First-principles data

According to r²SCAN+U, zinc-blende SrO (F-43m, cubic) has a formation energy of -2.8 eV/atom. When SrO (Fm-3m) is measured, the formation enthalpy is -592 kJ/mol, or -3.07 eV/atom (298 K).

According to HSEsol, Sr2Zr7O16 (R-3, rhombohedral) has a formation energy of -3.6 eV/atom.

At the r²SCAN+rVV10 level, α-BaZn2As2 (Pnma, orthorhombic) shows a formation energy of -0.8 eV/atom.

According to r2SCAN, Ca3Nb2O8 (C2/m, monoclinic) has a formation energy of -3.1 eV/atom.

According to r2SCAN, Nb3AlC2 (P63/mmc, hexagonal) has a formation energy of -0.6 eV/atom.

According to r2SCAN, HgGa2O4 (Fd-3m) has a formation energy of -1.5 eV/atom.

According to r2SCAN, CuAl7Ru8O32 (P-1, triclinic) has a formation energy of -1.8 eV/atom.

At the r²SCANh level, Ag16Cd8ZrSi7S32 (Cm) shows a formation energy of -0.6 eV/atom.

At the r²SCAN+rVV10 level, Sr2LaN2 (R-3m) shows a formation energy of -1.1 eV/atom.

At the r2SCAN level, TaV5C3 (C2/m) shows a formation energy of -0.5 eV/atom.

At the r²SCAN+rVV10 level, Ca3Al2O6 (R-3m) shows a formation energy of -3.2 eV/atom. Experiment gives Ca3Al2O6 (amorphous) a formation enthalpy of -848 kcal/mol, or -3.34 eV/atom (298 K, glass).

According to MS2, L13 Pt3Cu has a formation energy of -0.1 eV/atom.

According to r2SCAN, ScPt7 (Fm-3m) has a formation energy of -0.6 eV/atom.

According to r2SCAN, CaNb2O6 (P21/c, monoclinic) has a formation energy of -3.1 eV/atom. When CaNb2O6 (Pbcn) is measured, the formation enthalpy is -2664 kJ/mol (powder, 298.15 K).

According to r2SCAN, La4Ni3RuSi4 (Pmm2) has a formation energy of -0.7 eV/atom.

According to r2SCAN, CuAu-ordered GaAlAs2 has a formation energy of -0.5 eV/atom.

At the r2SCAN level, LiPdPt6 (Fm-3m, cubic) shows a formation energy of -0.3 eV/atom.

At the HSE06 level, Cu2InS3 (Fdd2, orthorhombic) shows a formation energy of -0.5 eV/atom.

According to r2SCAN, K3Nd(PO4)2 (P21/m, monoclinic) has a formation energy of -2.8 eV/atom.

According to r²SCANh, Ca7Sn16TaO32 (P1, triclinic) has a formation energy of -2.0 eV/atom.

At the r²SCAN+U level, Lu24Cu7NbO48 (P1, triclinic) shows a formation energy of -3.2 eV/atom.

At the r²SCAN+rVV10 level, ZrTe (P-6m2) shows a formation energy of -1.1 eV/atom.

At the r2SCAN level, Li3Ni2In3 (R3m) shows a formation energy of -0.3 eV/atom.

At the r2SCAN level, Ca2MgIn8 (P4/mmm, tetragonal) shows a formation energy of -0.3 eV/atom.